DFT results

O2Zr (P4_2/nmc); PET-MAD-S 1.6 (machine-learned potential) (remark: without LO-TO splitting); top optical phonon 647 cm-1; vs observed: highest zone-centre phonon 648 cm⁻¹ (tetragonal, powder, Raman spectroscopy)
W4Mo3 (C2/m); DFT (PBEsol); lattice constant a 9.446 Å; lattice constant b 4.444 Å; lattice constant c 5.219 Å; density 15.59 g/cm³; mean distance to the nearest neighbour 2.722 Å; β of the conventional cell 95.69 °
MgO4SiZn (C2/m), -1% uniaxial deformation along [010]; r2SCAN meta-GGA; lattice constant a 10.35 Å; lattice constant b 5.884 Å; lattice constant c 4.811 Å; density 4.123 g/cm³; mean distance to the nearest neighbour 1.768 Å; shortest distance from O to its first shell of neighbours 1.616 Å
Pb2SeSnTe2 (Cm), -2.25% biaxial (100) strain at constant perpendicular cell length; r2SCAN meta-GGA; mean distance to the nearest neighbour 3.078 Å; shortest distance from Se to its first shell of neighbours 2.997 Å; longest distance from Se to its first shell of neighbours 3.178 Å
anatase (O2Ti); r2SCAN meta-GGA; transverse speed of sound in a polycrystal 4.001 km/s; elastic Debye temperature 595.8 K; vs observed: O2Ti (rutile, P42/mnm): transverse speed of sound 5.138 km/s (single crystal, 298 K, Hill average from single-crystal constants, ultrasonic pulse), Debye temperature 780 K (low-temperature limit)
Cu3PS4 (Pc); r2SCAN meta-GGA; density 4.071 g/cm³; mean distance to the nearest neighbour 2.150 Å; lattice constant a 6.002 Å; lattice constant b 7.078 Å; lattice constant c 6.732 Å; β of the conventional cell 93.59 °
AgAu (Pm-3m); EAM (force field); energy relative to the CuPt type structure 71.39 meV/atom
B2Mn3O8Ti (Pmc2_1); r2SCAN meta-GGA; net moment 0.4 μB/atom
InGaCuO4 (R3m); CHGNet 0.3.0 (machine-learned potential) (remark: without LO-TO splitting); top optical phonon 538 cm-1
MoPtTi2 (Fm-3m); DFT (PBEsol); calculated band gap 0.0 eV
wurtzite AlSb (P6_3mc); MACE-MPA-0+D3(BJ) (machine-learned potential); volume 29 Å³/atom; vs observed: AlSb (F-43m): volume 28.86 Å³/atom (diffraction)
Pb4Se5Zn (I4/mmm); DFT (PBEsol) (remark: doubtful: the gap is so narrow that the bands may be inverted); mean electron mass 0.22 m_e
P2Se3, two-dimensional crystal, uniaxial strain of +1% in the sheet plane, transverse to the shortest primitive vector; DFT (PBE); electron affinity 3.6 eV
zinc-blende GaAs (F-43m), +1.6% uniaxial strain along [110], other dimensions held; SevenNet-0 (machine-learned potential) (remark: without LO-TO splitting); top optical phonon 214 cm-1; vs observed: unstrained GaAs (F-43m): highest zone-centre phonon 267.5 cm⁻¹ (zone-centre TO phonon)
Pt; r2SCAN meta-GGA; volume 15 Å³/atom; vs observed: volume 15.09 Å³/atom (diffraction)
Bi4IO4P (C2/m), +0.75% (001) biaxial strain; DFT (PBEsol) (remark: doubtful: the gap is so narrow that the bands may be inverted); mean electron mass 0.13 m_e
BGaNiO4 (Pnma); PBE+U; volume 9 Å³/atom
orthorhombic Br3CsPb (Pnma), +1% uniaxial deformation along [100]; r2SCAN meta-GGA; volume 39 Å³/atom; vs observed: unstrained Br3CsPb (Pnma): volume 39.66 Å³/atom (293 K, diffraction)
alpha-LiNOSi; HSE06@PBE; calculated band gap 6.9 eV
AgBaF6V (P-31c); PBE+U; energy of formation -3.1 eV/atom
SnSi3CGe3 (Cm), +1.5% uniaxial strain along [010]; revTPSS; calculated band gap 0.0 eV
FeNi2Pt (R-3m); r2SCAN+rVV10; net moment 1.2 μB/atom
Pb2SeTe (P2/m), chemically ordered, P2/m; DFT (PBE); calculated band gap 0.5 eV; vs observed: PbSe0.5Te0.5 (alloy, Fm-3m): band gap 0.3 eV (300 K, optical gap)
CdHgS4Zn2 (Cm); MACE-MPA-0 (machine-learned potential); energy of formation -0.6 eV/atom